Crystal; Space group; System; Functional; Remark; Result; measured
B1 GaSb; -; -; PET-OMat-S (machine-learned potential); -; ΔH_f 0.07 eV atom⁻¹; GaSb (F-43m): formation enthalpy -41.9 kJ/mol
Ge5C; P3m1; -; DFT (LDA); -; volume per atom 18.7 Å³ per atom; -
wurtzite GaN; P63mc; -; DFT-PBE; -; "polycrystalline shear modulus in the Voigt-Reuss-Hill approximation 103.7 GPa; Young's modulus E in the Hill approximation 259.0 GPa; elastic constant C11 323.4 GPa; elastic constant C12 113.8 GPa; elastic constant C13 80.24 GPa"; shear modulus 123 GPa (isotropic average of measured elastic constants), Young's modulus 295 GPa (nanoindentation), C11 373 GPa (wurtzite, 300 K), C12 145 GPa (single crystal, 300 K), C13 106 GPa (wurtzite, single crystal, bulk)
ordered Zr0.5Ti0.5Ge; Pmma; -; DFT-PBEsol; -; "unit-cell parameter a 7.589 angstrom; b lattice parameter 3.821 angstrom; lattice parameter c 4.733 angstrom; mass per unit volume 6.881 g/cc; mean nearest-neighbour (NN) spacing 2.695 angstrom; shortest bond length from Ti to its first coordination sphere 2.694 angstrom"; -
rock-salt InN; Fm-3m; -; optB88-vdW; -; "Poisson's ratio from the Hill-averaged bulk and shear moduli 0.252; polycrystalline longitudinal sound velocity 5.936 km/s; transverse acoustic velocity v_T in polycrystalline form 3.419 km/s; Debye temperature Θ_D from the average sound velocity 480.7 K"; InN (P63mc): Debye temperature 660 K (calorimetric, fit over narrow temperature range, heat capacity Debye fit)
cubic CdS; F-43m; -; SCAN; without LO-TO splitting; highest optical phonon frequency at Γ 220 cm⁻¹; CdS (F-43m): highest zone-centre phonon 246 cm⁻¹ (film, 4.1 nm, 100 K, in situ resonant Raman)
ordered Cd0.25Mg0.75O; P3m1; -; DFT-PBE; -; average electron effective mass 0.33 m0; -
CrMoS6; P4/mmm; at a pressure of 4 GPa; DFT-PBEsol; doubtful; electronic density of states near the Fermi level (within about 0.2 eV) 0.948 states/eV per atom; -
Ta2Nb4AsP5; Imm2; -; DFT-PBEsol; -; distance from niobium to the furthest atom in its first coordination sphere 2.595 angstrom; -
SrCu2Ge2; I4/mmm; -; WC; -; electronic density of states near the Fermi level (within about 0.2 eV) 0.316 states/eV per atom; -
NbP; I41md; -2% (001) biaxial strain; MS2; -; "strain energy E_s 15.43 meV per atom; average in-plane stress (σ_xx + σ_yy)/2 (tensile > 0) -7.713 GPa"; -
PbZnSe2; -; sheet, under an in-plane biaxial strain of +1.5%; DFT (LDA); doubtful; EA 5.54 eV; -
ZrNbRu2Si2; Pm; uniaxial strain ε = -1% along [100]; DFT-PBE; -; "distance from niobium to the furthest atom in its first coordination sphere 3.416 angstrom; mean ε_trans 0.359 %"; -
β-Ga2Se3; -; -; DFT-PBE; -; "unit-cell parameter a 6.812 angstrom; b lattice parameter 11.99 angstrom; lattice parameter c 6.775 angstrom; mass per unit volume 4.769 g/cc; mean nearest-neighbour (NN) spacing 2.425 angstrom; β angle of the conventional unit cell 108.6 deg"; a = 6.66 Å (diffraction structure determination, on the paper's own axes)
VAlO3; R32; -; MACE-MPA-0 (machine-learned potential); -; elastic constant C44 80.40 GPa; -
BaCdF4; R-3m; -; GW (G0W0 from PBE); -; calculated electronic band gap 6.49 eV; -
Ta2NbN3; Cm; +1% (001) biaxial strain; SevenNet-0 (machine-learned potential); -; volume per atom 11.1 Å³ per atom; -
NiAg2In; P3m1; at 8 GPa; RPBE; -; "electronic density of states near the Fermi level (within about 0.2 eV) 0.564 states/eV per atom; mean Fermi speed 5.345 10⁵ m/s"; -
TiVGe2; Pmm2; -; DFT-r2SCAN; doubtful: it includes the strain energy of another functional's geometry; ΔH_f -0.29 eV atom⁻¹; -
ordered BaZr0.5Ti0.5O3; Amm2; -2% (100) biaxial strain; RPBE; -; calculated electronic band gap 2.70 eV; unstrained BaZr0.5Ti0.5O3 (alloy, Pm-3m): band gap 3.3 eV (diffuse reflectance)
ordered GaTe0.5Se0.5; P3m1; at a pressure of 2 GPa; PBE+D3(BJ); -; volume per atom 25.7 Å³ per atom; -
lonsdaleite (C); P63/mmc; at 4 GPa; rSCAN; -; average electron effective mass 0.37 m0; C (diamond, Fd-3m) at ambient pressure: electron mass 0.386 m_e (single crystal, conductivity, time-resolved cyclotron resonance)
Sc2AlN3; Immm; -0.5% (001) biaxial strain; DFT-r2SCAN; -; "hole effective mass (harmonic mean over directions) 0.399 m0; strain energy E_s 0.851 meV per atom; average in-plane stress (σ_xx + σ_yy)/2 (tensile > 0) -2.643 GPa"; -
Ni6GaSi2; P-62m; -; PET-OMat-S (machine-learned potential); -; volume per atom 11.3 Å³ per atom; -
TiNbAlC; P-3m1; uniaxial strain ε = -1.5% along [0001]; DFT-r2SCAN; -; calculated electronic band gap 0.00 eV; -
WTi2SnS8; C2/m; -; GFN1-xTB (tight binding); -; calculated electronic band gap 0.00 eV; -
PtAuIn4; R-3m; -; SevenNet-l3i5 (machine-learned potential); -; "polycrystalline shear modulus in the Voigt-Reuss-Hill approximation 13.34 GPa; Young's modulus E in the Hill approximation 37.62 GPa; elastic constant C11 91.35 GPa; elastic constant C12 62.87 GPa; elastic constant C13 59.84 GPa; elastic constant C33 82.36 GPa"; -
ScGaO3; Pnma; uniaxial strain ε = -0.75% along [001]; PET-MAD-S 1.6 (machine-learned potential); -; volume per atom 10.0 Å³ per atom; -
SrFeCO2; P4/mmm; +2.4% biaxial strain in the (100) plane, other dimensions held; DFT-PBEsol; -; "mean nearest-neighbour (NN) spacing 2.092 angstrom; shortest bond length from Sr to its first coordination sphere 2.721 angstrom; distance from strontium to the furthest atom in its first coordination sphere 2.854 angstrom"; -
ZnTe; F-43m; -; DFT-PBE; -; "unit-cell parameter a 6.180 angstrom; mass per unit volume 5.431 g/cc; mean nearest-neighbour (NN) spacing 2.676 angstrom; shortest bond length from Te to its first coordination sphere 2.676 angstrom; distance from tellurium to the furthest atom in its first coordination sphere 2.676 angstrom"; a = 6.1 Å (300 K), density 5.67 g/cm³ (cubic, single crystal)
Hg2SSe; P3m1; +1.2% biaxial strain in the (0001) plane; DFT-PBEsol; -; out-of-plane strain normal to (0001) -1.087 %; -
RuNi; R-3m; +3% (0001) biaxial strain; DFT-r2SCAN; -; out-of-plane strain normal to (0001) -1.809 %; -